Simulation summary

Sc3PbS4 (scandium lead sulfide) in Pm-3m was studied in DFT-PBEsol, where its mean atomic volume equals 19 Å³ per atom.
Within DFT-r2SCAN, Ti2VCN2 in I4/mmm is found to have a D(E) averaged from about 0.2 eV below to about 0.2 eV above E_F of 0.399 states/eV per atom, a shear modulus (VRH average) of 205.2 GPa, a Young's modulus E in the Hill approximation of 500.2 GPa, a C11 of 605.6 GPa, a C12 of 205.6 GPa and a C13 of 129.5 GPa.
Within PET-OMAD-S (machine-learned potential), O3-NaRhO2 in R-3m is found to have a shear modulus (VRH average) of 66.95 GPa, a Young's modulus E in the Hill approximation of 170.3 GPa, a C11 of 271.2 GPa, a C12 of 98.24 GPa, a C13 of 71.03 GPa and a C33 of 152.1 GPa.
alpha-tungsten carbide was studied in DFT-PBEsol, where its electrical resistivity at 300 K equals 11 μΩ·cm. As measured, it has a resistivity of 19.2 μΩ cm (printed as conductivity).
2H-zinc sulfide was studied in DFT-PBEsol (remark: without LO-TO splitting), where its highest-frequency Γ mode without LO–TO splitting equals 338 cm-1. When ZnS (F-43m) is measured, the highest zone-centre phonon is 277.5 cm⁻¹ (16 K, Raman scattering).
L11 PtCu (+1% biaxial strain parallel to (0001)) was studied in MEAM (force field) (remark: without LO-TO splitting), where its highest-frequency Γ mode without LO–TO splitting equals 173 cm-1.
Li2CN2 (lithium cyanamide) in I4/mmm (at p = 9 GPa) was studied in DFT-PBEsol, where its mean atomic volume equals 10 Å³ per atom. Measurements on Li2CN2 (I4/mmm) at ambient pressure find a volume of 11.78 Å³/atom (diffraction).
Within DFT (LDA), BaAu2 in P6/mmm (-1% biaxial strain in the (10-10) plane) is found to have a D(E) averaged from about 0.2 eV below to about 0.2 eV above E_F of 0.334 states/eV per atom and an average v_F of 6.120 10⁵ m/s.
CdZnO2 (cadmium zinc oxide) in I4_1/amd was studied in SevenNet-0 (machine-learned potential), where its ΔE_f equals -1.2 eV/atom.
rock-salt sodium chloride in Fm-3m was studied in GW (G₀W₀@PBE), where its theoretical direct band gap equals 8.085 eV. Measurements on NaCl (Fm-3m) find a band gap of 8.75 eV.
L12 LaPd3 in Pm-3m was studied in DFT-PBEsol, where its mass density equals 10.63 g/cm3, its mean distance to the closest neighbouring atom equals 2.935 Å, its lattice constant a equals 4.151 Å and its ⟨d⟩ from the Pd site to its 12 NNs equals 2.935 Å. In experiments on it, a = 4.233 Å (ordered Cu3Au type).
rock-salt calcium oxide (uniaxially strained by +1.6% along [111]) was studied in PET-MAD-S 1.6+D3(BJ) (machine-learned potential), where its E_strain equals 1.934 meV/atom and its axial stress under uniaxial loading (tensile positive) equals 2.933 GPa.
Within GFN1-xTB (tight binding), cubic indium phosphide in F-43m (at p = 4 GPa) is found to have a mean atomic volume of 25 Å³ per atom. When InP (F-43m) at ambient pressure is measured, the volume is 25.41 Å³/atom (diffraction).
Au2S (gold(I) sulfide) in Pn-3m (+2% biaxial strain parallel to (001)) was studied in DFT-PBEsol (remark: without LO-TO splitting), where its highest-frequency Γ mode without LO–TO splitting equals 410 cm-1.
Within DFT-PBEsol, α-zirconium is found to have a bulk elastic modulus of 99 GPa. Experiment gives it a bulk modulus of 93.1 GPa (298 K, ultrasonic sound velocities).
Within PET-MAD-S 1.6 (machine-learned potential), WMoSi4 in Cmmm (remark: without LO-TO splitting) is found to have a highest-frequency Γ mode without LO–TO splitting of 436 cm-1.
intermetallic Au2CuAl in I-4m2 was studied in DFT-PBEsol (remark: doubtful), where its average v_F equals 9.533 10⁵ m/s.
intermetallic Hf2Ni in I4/mcm was studied in DFT-PBE, where its mean atomic volume equals 18 Å³ per atom. When it is measured, the volume is 17.95 Å³/atom (diffraction).
Within DFT-PBEsol, Ta2Mo2CN in I-4m2 is found to have a ΔE_f of -0.5 eV/atom.
BaPb2As2 (barium lead arsenide) in P-3m1 was studied in DFT-PBEsol, where its mean atomic volume equals 32 Å³ per atom.
YPtAs (yttrium platinum arsenide) in F-43m was studied in DFT-r2SCAN, where its mean atomic volume equals 22 Å³ per atom.
Ga2AlAs3 (gallium aluminum arsenide) in Imm2 was studied in PET-MAD-S 1.6+D3(BJ) (machine-learned potential), where its average κ_L at 300 K equals 35.19 W/m·K and its κ_l,avg (300 K, no isotope scattering) equals 35.75 W/m·K.
Within DFT (LDA), α-hafnium is found to have a mean atomic volume of 21 Å³ per atom. In experiments on Hf (P63/mmc), the volume is 22.35 Å³/atom (diffraction).
Within DFT-r2SCAN, K in Im-3m is found to have a λ_e-ph of 0.099 and a mean free path l_e of conduction electrons at 300 K of 67.72 nm. When it is measured, the electron–phonon coupling constant is 0.13 (recommended thermodynamic lambda).